Experimentally, RbCl (Fm-3m) has a highest zone-centre phonon of 118 cm⁻¹ (film, far-infrared transmission). rock-salt RbCl (space group Fm-3m) was studied in PBEsol (remark: without LO-TO splitting), where its highest optical phonon frequency at Γ equals 114 1/cm. Within PET-OMAD-S (machine-learned potential), As2BGa (space group P-4m2) (remark: without LO-TO splitting) is found to have a highest optical phonon frequency at Γ of 597 1/cm.